PBEsol0 run on orthorhombic AgCu₃O₂ (Cmce, No. 64), +1% [100] uniaxial strain finished: calculated band gap = 2.57 eV
SevenNet-l3i5 (machine-learned potential) run on cubic NiTi₂ (Fm3̄m, No. 225) finished: volume per atom = 16.5 Å³/atom; vs observed: NiTi2 (Fd-3m): volume = 15.11 Å³/atom (diffraction)
DFT (r2SCAN) run on Rb2ZnNiCl6 (P-3m1) finished: a-axis length = 7.007 Å, c-axis lattice parameter = 5.946 Å, mass density = 3.334 g/cc, average nearest-neighbor distance = 2.634 Å
DFT (PBEsol) run on rhombohedral ordered In₀.₂Al₀.₈As₀.₆Sb₀.₄ (R3m, No. 160) finished: electron effective mass m* = 0.08 m_0